Within PBEsol, the (010) surface of TaNb3Ru4 (space group Cmmm) (17.8 Å film) is found to have a density of states within about 0.2 eV of the Fermi energy of 0.846 states/eV per atom. Within rev-vdW-DF2, As_S (next to 3 Ta) in WTaS4 (space group P-6m2) (1/16 substitution) is found to have an a of 3.238 Å, a lattice parameter c of 12.41 Å, a mean dopant–neighbour distance over the 3 closest atoms of 2.646 Å and a volume change per atom of 0.712 %. Within PBE, Ge_P (q = 0) in a sheet of MnP2GeSe6 (supercell size: 30 atoms) is found to have a net magnetic moment of the simulation cell (spin only) of 14 μ_B and a largest atomic spin magnetic moment of 4.373 μ_B. Within PBE, Al substituting for Zn in ZnGeN2 (space group P3m1) (11.1% Al) is found to have a computed HOMO-LUMO energy gap ΔE_HL of 0.000 eV. Sn3GeTe4 (space group R3m) was studied in HSE06, where its computed VBM–CBM gap equals 0.21 eV. hexagonal gallium phosphide was studied in HSE06@PBE, where its computed VBM–CBM gap equals 2.16 eV. Experimentally, GaP (P63mc) has a band gap of 2.19 eV (nanostructure, film, 10 K, photoluminescence excitation). The (11-20) face of ScCdInO4 (space group R3m) (3.5 Å thin film) was studied in PBE, where its surface energy γ equals 0.76 J/m2. Within r²SCANh, Y_Zr in HZO (space group I-4m2) (Y doping level: 20%) (remark: doubtful: the cells may be in different spin or electronic states, so their differences needn't come from the stated change) is found to have a computed largest spacing between adjacent energy levels near the Fermi level of 5.089 eV. Within PBE, the (100) face of beta-AlGaO3 (5.9 Å thin film) is found to have a mean NN distance of 1.855 Å, a height difference between the highest and lowest nuclei in the film of 4.063 Å and a min. internuclear distance of 1.832 Å. Within PBEsol, v_Si (q = 0) (next to 5 Si, 1 Ti and 4 Zr) in ZrTiSi4 (space group P2/c) (supercell size: 36 atoms) is found to have a density of states within about 0.4 eV of the Fermi energy of 0.437 states/eV per atom. W_i (q = 0) in NbWS3Se (space group P3m1) (supercell size: 24 atoms) was studied in rev-vdW-DF2, where its density of states within about 0.4 eV of the Fermi energy equals 0.339 states/eV per atom. Within PBE, Se_P (next to 4 In) in In4AlP3As2 (space group Cm) (1/9 substitution) is found to have a computed largest spacing between adjacent energy levels near the Fermi level of 0.319 eV and a computed HOMO-LUMO energy gap ΔE_HL of 0.000 eV. The (11-20) surface of MgSnN2 (space group R3m) (5.1 Å film) was studied in MACE-MPA-0 (machine-learned potential), where its surface energy γ equals 1.43 J/m2. Within PET-MAD-S 1.6+D3(BJ) (machine-learned potential), Hf3TiS8 (space group P2/m) (remark: without LO-TO splitting) is found to have a highest-frequency Γ mode without LO–TO splitting of 338 1/cm. The (110) surface of AlN (space group F-43m) (9.3 Å film) was studied in r2SCAN, where its ionization potential (IP) equals 5.84 eV. As measured, AlN (P63mc) has an ionisation energy of 9.5 eV (air-exposed epitaxial film, unchanged after sputter and anneal, synchrotron ARUPS). Within PBE, the (001) face of Sr2AgO4 (space group I4/mmm) (12.5 Å thin film) (remark: doubtful) is found to have a surface energy γ of 0.65 J/m2. Within PBEsol, Va_O (q = 0) (2-fold site) in magnesium metavanadate (space group Amm2) (relative to the pure elements, supercell of 36 atoms) is found to have an E_f of 4.78 eV. A freestanding sheet of In5GaSe6 (space group Cm) (1 layer thick) was studied in r²SCAN+D3(BJ), where its computed VBM–CBM gap equals 1.97 eV. A neutral S vacancy in ZrTiS2Se2 (space group P-3m1) (24-atom cell, from the pure elements) was studied in LDA (remark: doubtful: it includes the strain energy of another functional's geometry), where its E_f equals 2.57 eV. The (10-10) face of CaGa2 (space group P6_3/mmc) (11.7 Å thin film) was studied in LDA (remark: doubtful: the cells may differ in a second way, such as a distortion that only some of them made, so their differences needn't come from the stated change), where its density of states within about 0.2 eV of the Fermi energy equals 0.601 states/eV per atom. The (10-11) face of CaZn2Sb2 (space group P-3m1) (10.4 Å thin film) was studied in SevenNet-0 (machine-learned potential), where its surface energy γ equals 0.28 J/m2. Within r2SCAN, LaTiNO2 (space group I2_12_12_1) is found to have an a of 5.615 Å, a cell parameter along the b axis of 5.632 Å and a lattice parameter c of 7.784 Å. Y2OTe2 (space group P-6m2) was studied in PBE, where its formation energy from the elements equals -1.90 eV/atom. Within PBE, S_Br in Rb3Cl2Br (space group P-6m2) (1/4 substitution) is found to have a substitution energy of 3.10 eV. Within HSE06@PBE, Al2InGa9N12 (space group P31m) is found to have a computed VBM–CBM gap of 3.29 eV. Within PBEsol, V substituting for Ti in TiS2 (space group I41/amd) (1 in 8) (remark: doubtful) is found to have a net magnetic moment of the simulation cell (spin only) of 0.329 μ_B and a largest atomic spin magnetic moment of 0.272 μ_B. AgCuAl4 (space group Cmme) was studied in PBE, where its atomic volume equals 16.4 A^3/atom. Within PBE, the (010) face of In4GaPAs4 (space group Imm2) (4.2 Å thin film) is found to have an electron affinity of 3.97 eV. Within EAM (force field), Fe2Ni3Al5 (space group C2/m) (remark: without LO-TO splitting) is found to have a highest-frequency Γ mode without LO–TO splitting of 312 1/cm. Within HSE06@PBE, a freestanding sheet of ZnGeBr6 (space group R3) (1 layer thick) is found to have an ionization potential (IP) of 7.75 eV. Sb_Te in PtSeTe (space group P3m1) (1/9 substitution) was studied in PBE+D3(BJ), where its substitution energy equals -0.14 eV. Within PBE+D4, Zn_Mg in Li7Mg (space group P-6m2) (1/6 substitution) is found to have a density of states within about 0.4 eV of the Fermi energy of 0.430 states/eV per atom.